First-principles data

Compound & Space group & Method & Result & measured \\
\hline
trirutile cobalt tantalate & - & r²SCAN+U & length of lattice vector a 4.749 Å; c-axis length 9.162 Å & a = 4.73, c = 9.16 Å (trirutile) \\
cerium tetraboride & P4/mbm & BLYP & length of lattice vector a 7.244 Å; c-axis length 4.132 Å & a = 7.202, c = 4.093 Å (tetragonal) \\
L12 AuCu$_3$ & - & AM05 & length of lattice vector a 3.711 Å & a = 3.748 Å (AuCu3 I, 291 K, X-ray diffraction) \\
KBOC & R3m & revPBE & length of lattice vector a 10.249 Å; c-axis length 9.252 Å & a = 10.075, c = 8.864 Å (296 K, diffraction) \\
α-titanium(III) oxide & - & DFT-PBE & length of lattice vector a 5.101 Å; c-axis length 13.999 Å & a = 5.148, c = 13.636 Å (298 K) \\
HoNiSb & F-43m & PBE0 & length of lattice vector a 6.282 Å & a = 6.262 Å (powder) \\
Au$_2$Nb & P6/mmm & vdW-DF2 & length of lattice vector a 4.847 Å; c-axis length 2.847 Å & a = 4.63, c = 2.73 Å (diffraction) \\
In$_3$La & Pm-3m & vdW-DF3-opt2 & length of lattice vector a 4.747 Å & a = 4.732 Å \\
chalcopyrite AgAlS2 & I-42d & BLYP & length of lattice vector a 5.858 Å; c-axis length 10.648 Å & a = 5.707, c = 10.28 Å (chalcopyrite, 298 K) \\
Na$_3$Li(SO$_4$)$_2$·6H$_2$O & R3c & PBE0 & length of lattice vector a 8.455 Å; c-axis length 30.338 Å & a = 8.44, c = 30.19 Å \\
scheelite calcium tungstate & - & r²SCAN+D4 & length of lattice vector a 5.242 Å; c-axis length 11.334 Å & a = 5.243, c = 11.376 Å (scheelite, single crystal, single-crystal X-ray diffraction) \\
Heusler GaTiCo$_2$ & - & B3LYP & length of lattice vector a 5.925 Å & a = 5.85 Å (Heusler) \\
zinc-blende boron nitride & - & optB88-vdW & length of lattice vector a 3.626 Å & a = 3.62 Å (zincblende, 298 K) \\
marcasite-type RuP2 & Pnnm & DFT (r2SCAN) & length of lattice vector a 5.123 Å; lattice constant b 5.910 Å; c-axis length 2.900 Å & a = 5.117, b = 5.891, c = 2.871 Å (diffraction, on the paper's own axes) \\
manganese orthosilicate olivine & - & optB88-vdW & length of lattice vector a 10.540 Å; lattice constant b 6.268 Å; c-axis length 4.919 Å & a = 10.601 Å (polycrystal, X-ray diffraction, on the paper's own axes) \\
C15 TaV2 & Fd-3m & MS2 & length of lattice vector a 7.070 Å & a = 7.16 Å (diffraction) \\
gamma′-tetrairon nitride & - & r²SCAN+rVV10 & length of lattice vector a 3.781 Å & a = 3.801 Å (γ, powder, in multiphase product, ammonia at 350 C, X-ray diffraction) \\
SmCsGeSe$_4$ & P2$_1$2$_1$2$_1$ & RPBE & length of lattice vector a 7.002 Å; lattice constant b 7.318 Å; c-axis length 19.474 Å & a = 6.707, b = 7.067, c = 18.334 Å (298 K, diffraction, on the paper's own axes) \\
B1 rubidium fluoride & - & r²SCAN+D3 & length of lattice vector a 5.603 Å & a = 5.63 Å (NaCl structure, x-ray diffraction) \\
gamma-CsPbI3 & Pnma & vdW-DF-cx & length of lattice vector a 9.064 Å; lattice constant b 12.463 Å; c-axis length 8.200 Å & a = 8.864, b = 12.484, c = 8.578 Å (295 K, diffraction, on the paper's own axes) \\
Li2In2GeSe6 & Cc & DFT (r2SCAN) & length of lattice vector a 12.863 Å; c-axis length 12.794 Å & a = 12.723, b = 7.453, c = 12.67 Å (single crystal, 296 K, single-crystal diffraction, on the paper's own axes) \\
orthorhombic silicon phosphide & - & PBE+D3 & length of lattice vector a 3.500 Å; lattice constant b 20.403 Å; c-axis length 13.205 Å & a = 3.526, b = 20.563, c = 13.666 Å (single crystal, 293 K, single-crystal X-ray diffraction, on the paper's own axes) \\
Sn$_2$ZnNa$_2$S$_6$ & Fdd2 & B3LYP & length of lattice vector a 13.226 Å; lattice constant b 24.529 Å; c-axis length 7.476 Å & a = 12.951, b = 23.58, c = 7.285 Å (293 K, diffraction, on the paper's own axes) \\
zinc-blende beryllium sulfide & - & rVV10 & length of lattice vector a 4.887 Å & a = 4.862 Å (zinc blende) \\
LiNbO3-type lithium tantalate & - & AM05 & length of lattice vector a 5.155 Å; c-axis length 13.798 Å & a = 5.15, c = 13.77 Å (hexagonal, single crystal) \\
monazite-type strontium selenate & - & optB88-vdW & length of lattice vector a 6.902 Å; lattice constant b 7.381 Å; c-axis length 8.701 Å; β angle 127.13 degrees & b = 7.34 Å (single crystal, single-crystal X-ray diffraction, on the paper's own axes) \\
thallium selenoiodide & P4/mnc & DFT-PBEsol & length of lattice vector a 9.047 Å; c-axis length 9.617 Å & a = 9.18, c = 9.68 Å \\
Nb5Ga3 & I4/mcm & rev-vdW-DF2 & length of lattice vector a 10.304 Å; c-axis length 5.052 Å & a = 10.306, c = 5.07 Å (W5Si3 type) \\
dicopper antimonide & P4/nmm & DFT (r2SCAN) & length of lattice vector a 4.001 Å; c-axis length 6.064 Å & a = 4, c = 6.103 Å (C38 type, tetragonal, X-ray diffraction) \\
Nb$_2$Co$_4$O$_9$ & P-3c1 & PBE+U & length of lattice vector a 5.230 Å; c-axis length 14.262 Å & a = 5.177, c = 14.168 Å (diffraction) \\
SrHI$_3$O$_9$ & P2$_1$/c & DFT-PBEsol & length of lattice vector a 6.975 Å; lattice constant b 15.981 Å; c-axis length 7.309 Å; β angle 93.07 degrees & - \\
Ni2ZrSn & Fm-3m & revPBE+D3 & length of lattice vector a 6.211 Å & a = 6.266 Å (diffraction) \\